First-principles data

AM05 run on hexagonal VB2, under uniaxial strain of -0.75% in the [11-20] direction finished: computed bandgap = 0.00 eV [measured: unstrained VB2 (P6/mmm): band gap = 0 eV (a metal, no gap)]
HSE06 hybrid DFT run on BN (F-43m), at 16 GPa finished: computed min. direct gap = 10.74 eV [measured: BN (hexagonal (layered), P63/mmc): smallest direct gap = 6.42 eV (film, 300 K, photocurrent excitation spectroscopy)]
RPBE run on L12 ScPt3 (Pm-3m), +4.5% uniaxial strain along [001] finished: DOS within ~0.2 eV of EF = 0.684 states/eV per atom, mean carrier speed at the Fermi energy = 3.812 10⁵ m/s
AM05 run on rock-salt TiC (Fm-3m), at 3 GPa (remark: without LO-TO splitting) finished: top zone-centre optical mode = 557 cm-1
r2SCAN meta-GGA run on AgPdSn2 (P-3m1), lattice fixed to that of AgCuSn2 finished: in-plane ρλ product = 9.715 10⁻¹⁶ Ω m², ρ0λ along c = 14.26 10⁻¹⁶ Ω m²
DFT-LDA run on rock-salt NaBr, under biaxial strain of -1.5% in the (110) plane finished: conduction-band effective mass = 0.30 m0
r2SCAN meta-GGA run on MgTe (Fm-3m) finished: average volume per atom = 26.3 Å3/atom [measured: MgTe (P63mc): volume = 32.42 Å³/atom (diffraction)]
DFT-LDA run on TiWN (P4/nmm) finished: computed bandgap = 0.00 eV
DFT (PBEsol) run on CaPd2As2 (I4/mmm) finished: lowest optical-branch frequency at the BZ center (negative for an imaginary mode) = 45.09 cm-1
TASK run on CsAu (Pm-3m), +2.4% biaxial (110) strain at constant perpendicular cell length (remark: doubtful) finished: conduction-band effective mass = 0.29 m0
DFT (PBEsol) run on Ta2CoNi (Pmmm), lattice fixed to that of W2CoNi finished: average nearest-neighbor distance = 2.616 Å, average nearest-neighbor distance at the 12-coordinate Ta site = 2.627 Å
HSE06@PBE run on KTaO3 (Pm-3m), under an applied pressure of 10 GPa finished: computed min. direct gap = 4.619 eV [measured: KTaO3 (Pm-3m) at ambient pressure: smallest direct gap = 4.35 eV (single crystal, spectroscopic ellipsometry)]